At the a Pourbaix diagram (r2SCAN, with tabulated energies of ions and oxides) level, Y3GaO6 (Cmc21, #36) (pH: 7) shows a ΔG_pbx (pH 7, 1.23 V) of 0.12 eV per atom, an atomic fraction lost to dissolution or gas evolution at pH 7 and 1.23 V (excluding O and H) of 75 % and a volume of O-bearing solid corrosion products normalized to the volume of material consumed (pH 7, 1.23 V) of 0.2.

At the a Pourbaix diagram (r2SCAN, with tabulated energies of ions and oxides) level, Ni3(O2)4 (R-3, #148) (pH: 7) shows a ΔG_pbx (pH 7, 1.23 V) of 0.31 eV per atom, an atomic fraction lost to dissolution or gas evolution at pH 7 and 1.23 V (excluding O and H) of 100 % and a volume of O-bearing solid corrosion products normalized to the volume of material consumed (pH 7, 1.23 V) of 0.0.

At the a Pourbaix diagram (r2SCAN, with tabulated energies of ions and oxides) level, Ba3Ca2Si2N6 (C2/c, #15) (pH: 7) shows a ΔG_pbx (pH 7, 1.23 V) of 3.65 eV per atom, an atomic fraction lost to dissolution or gas evolution at pH 7 and 1.23 V (excluding O and H) of 100 % and a volume of O-bearing solid corrosion products normalized to the volume of material consumed (pH 7, 1.23 V) of 0.0.

At the a Pourbaix diagram (r2SCAN, with tabulated energies of ions and oxides) level, SnSi31O64 (C2, #5) (pH: 7) shows a ΔG_pbx (pH 7, 1.23 V) of 0.06 eV per atom, an atomic fraction lost to dissolution or gas evolution at pH 7 and 1.23 V (excluding O and H) of 97 % and a volume of O-bearing solid corrosion products normalized to the volume of material consumed (pH 7, 1.23 V) of 0.0.

At the a Pourbaix diagram (r2SCAN, with tabulated energies of ions and oxides) level, Bi2MoO6 (Pca21, #29) (pH: 7) shows a ΔG_pbx (pH 7, 1.23 V) of 0.00 eV per atom, an atomic fraction lost to dissolution or gas evolution at pH 7 and 1.23 V (excluding O and H) of 0.00 % and a volume of O-bearing solid corrosion products normalized to the volume of material consumed (pH 7, 1.23 V) of 0.0.

According to a Pourbaix diagram (r2SCAN, with tabulated energies of ions and oxides), Nb8Rh (I4/mmm, #139) (pH: 7) has a ΔG_pbx (pH 7, 1.23 V) of 8.23 eV per atom, an atomic fraction lost to dissolution or gas evolution at pH 7 and 1.23 V (excluding O and H) of 0.00 % and a volume of O-bearing solid corrosion products normalized to the volume of material consumed (pH 7, 1.23 V) of 2.4.

According to a Pourbaix diagram (r2SCAN, with tabulated energies of ions and oxides), CaTa4O11 (P6322, #182) (pH: 7) has a ΔG_pbx (pH 7, 1.23 V) of 0.00 eV per atom, an atomic fraction lost to dissolution or gas evolution at pH 7 and 1.23 V (excluding O and H) of 0.00 % and a volume of O-bearing solid corrosion products normalized to the volume of material consumed (pH 7, 1.23 V) of 0.0.

According to a Pourbaix diagram (r2SCAN, with tabulated energies of ions and oxides), n = 2 Ruddlesden–Popper Sr3Ti2O7 (pH: 7) has a ΔG_pbx (pH 7, 1.23 V) of 0.25 eV per atom, an atomic fraction lost to dissolution or gas evolution at pH 7 and 1.23 V (excluding O and H) of 60 % and a volume of O-bearing solid corrosion products normalized to the volume of material consumed (pH 7, 1.23 V) of 0.4.

According to a Pourbaix diagram (r2SCAN, with tabulated energies of ions and oxides), Zr5Al3N (P63/mcm, #193) (pH: 7) has a ΔG_pbx (pH 7, 1.23 V) of 8.07 eV per atom, an atomic fraction lost to dissolution or gas evolution at pH 7 and 1.23 V (excluding O and H) of 11 % and a volume of O-bearing solid corrosion products normalized to the volume of material consumed (pH 7, 1.23 V) of 1.9.

According to a Pourbaix diagram (r2SCAN, with tabulated energies of ions and oxides), chalcopyrite-type zinc germanium phosphide (pH: 7) has a ΔG_pbx (pH 7, 1.23 V) of 6.34 eV per atom, an atomic fraction lost to dissolution or gas evolution at pH 7 and 1.23 V (excluding O and H) of 100 % and a volume of O-bearing solid corrosion products normalized to the volume of material consumed (pH 7, 1.23 V) of 0.0.

According to a Pourbaix diagram (r2SCAN, with tabulated energies of ions and oxides), Ba3Zr2O7 (I4/mmm) (pH: 7) has a ΔG_pbx (pH 7, 1.23 V) of 0.38 eV per atom, an atomic fraction lost to dissolution or gas evolution at pH 7 and 1.23 V (excluding O and H) of 60 % and a volume of O-bearing solid corrosion products normalized to the volume of material consumed (pH 7, 1.23 V) of 0.4.

At the a Pourbaix diagram (r2SCAN, with tabulated energies of ions and oxides) level, Sn7Ge16WO48 (C2, #5) (pH: 7) shows a ΔG_pbx (pH 7, 1.23 V) of 0.14 eV per atom, an atomic fraction lost to dissolution or gas evolution at pH 7 and 1.23 V (excluding O and H) of 71 % and a volume of O-bearing solid corrosion products normalized to the volume of material consumed (pH 7, 1.23 V) of 0.3.

According to a Pourbaix diagram (r2SCAN, with tabulated energies of ions and oxides), Y2Mo4O15 (P21/c, #14) (pH: 7) has a ΔG_pbx (pH 7, 1.23 V) of 0.03 eV per atom, an atomic fraction lost to dissolution or gas evolution at pH 7 and 1.23 V (excluding O and H) of 100 % and a volume of O-bearing solid corrosion products normalized to the volume of material consumed (pH 7, 1.23 V) of 0.0.

At the a Pourbaix diagram (r2SCAN, with tabulated energies of ions and oxides) level, Cs4Ca3F10 (I4/mmm) (pH: 7) shows a ΔG_pbx (pH 7, 1.23 V) of 0.32 eV per atom, an atomic fraction lost to dissolution or gas evolution at pH 7 and 1.23 V (excluding O and H) of 100 % and a volume of O-bearing solid corrosion products normalized to the volume of material consumed (pH 7, 1.23 V) of 0.0.

According to a Pourbaix diagram (r2SCAN, with tabulated energies of ions and oxides), Ta2GaC MAX phase (P63/mmc, #194) (pH: 7) has a ΔG_pbx (pH 7, 1.23 V) of 6.79 eV per atom, an atomic fraction lost to dissolution or gas evolution at pH 7 and 1.23 V (excluding O and H) of 25 % and a volume of O-bearing solid corrosion products normalized to the volume of material consumed (pH 7, 1.23 V) of 1.9.

According to a Pourbaix diagram (r2SCAN, with tabulated energies of ions and oxides), Lu2TiO5 (Cmcm, #63) (pH: 7) has a ΔG_pbx (pH 7, 1.23 V) of 0.14 eV per atom, an atomic fraction lost to dissolution or gas evolution at pH 7 and 1.23 V (excluding O and H) of 67 % and a volume of O-bearing solid corrosion products normalized to the volume of material consumed (pH 7, 1.23 V) of 0.3.

At the a Pourbaix diagram (r2SCAN, with tabulated energies of ions and oxides) level, double perovskite Ba2MgMoO6 (pH: 7) shows a ΔG_pbx (pH 7, 1.23 V) of 0.24 eV per atom, an atomic fraction lost to dissolution or gas evolution at pH 7 and 1.23 V (excluding O and H) of 100 % and a volume of O-bearing solid corrosion products normalized to the volume of material consumed (pH 7, 1.23 V) of 0.0.

According to a Pourbaix diagram (r2SCAN, with tabulated energies of ions and oxides), CuAsO4 (C2/c, #15) (pH: 7) has a ΔG_pbx (pH 7, 1.23 V) of 0.15 eV per atom, an atomic fraction lost to dissolution or gas evolution at pH 7 and 1.23 V (excluding O and H) of 50 % and a volume of O-bearing solid corrosion products normalized to the volume of material consumed (pH 7, 1.23 V) of 0.3.

According to a Pourbaix diagram (r2SCAN, with tabulated energies of ions and oxides), PdBi (P63/mmc, #194) (pH: 7) has a ΔG_pbx (pH 7, 1.23 V) of 1.56 eV per atom, an atomic fraction lost to dissolution or gas evolution at pH 7 and 1.23 V (excluding O and H) of 0.00 % and a volume of O-bearing solid corrosion products normalized to the volume of material consumed (pH 7, 1.23 V) of 1.5.

At the a Pourbaix diagram (r2SCAN, with tabulated energies of ions and oxides) level, tribarium silicate (I4/mcm, #140) (pH: 7) shows a ΔG_pbx (pH 7, 1.23 V) of 0.50 eV per atom, an atomic fraction lost to dissolution or gas evolution at pH 7 and 1.23 V (excluding O and H) of 100 % and a volume of O-bearing solid corrosion products normalized to the volume of material consumed (pH 7, 1.23 V) of 0.0.

According to a Pourbaix diagram (r2SCAN, with tabulated energies of ions and oxides), silver metaborate (Cc, #9) (pH: 7) has a ΔG_pbx (pH 7, 1.23 V) of 0.23 eV per atom, an atomic fraction lost to dissolution or gas evolution at pH 7 and 1.23 V (excluding O and H) of 100 % and a volume of O-bearing solid corrosion products normalized to the volume of material consumed (pH 7, 1.23 V) of 0.0.

At the a Pourbaix diagram (r2SCAN, with tabulated energies of ions and oxides) level, Hf2Al4C5 (R-3m, #166) (pH: 7) shows a ΔG_pbx (pH 7, 1.23 V) of 6.52 eV per atom, an atomic fraction lost to dissolution or gas evolution at pH 7 and 1.23 V (excluding O and H) of 46 % and a volume of O-bearing solid corrosion products normalized to the volume of material consumed (pH 7, 1.23 V) of 2.0.

According to a Pourbaix diagram (r2SCAN, with tabulated energies of ions and oxides), Ca2ZnAsN (P21/m, #11) (pH: 7) has a ΔG_pbx (pH 7, 1.23 V) of 4.01 eV per atom, an atomic fraction lost to dissolution or gas evolution at pH 7 and 1.23 V (excluding O and H) of 67 % and a volume of O-bearing solid corrosion products normalized to the volume of material consumed (pH 7, 1.23 V) of 1.1.

According to a Pourbaix diagram (r2SCAN, with tabulated energies of ions and oxides), Si(CN2)2 (Pn-3m) (pH: 7) has a ΔG_pbx (pH 7, 1.23 V) of 2.96 eV per atom, an atomic fraction lost to dissolution or gas evolution at pH 7 and 1.23 V (excluding O and H) of 100 % and a volume of O-bearing solid corrosion products normalized to the volume of material consumed (pH 7, 1.23 V) of 0.0.